DFT results

[GGA-PBEsol] Cu3Sn (P63/mmc), +1.2% biaxial strain in the (11-20) plane: volume per atom = 14.0 Å^3/atom [lab value: unstrained Cu3Sn (Cmcm): volume 14.29 Å³/atom (293 K, diffraction)]
[r²SCAN] SrPd2In (Pmma): volume per atom = 22.8 Å^3/atom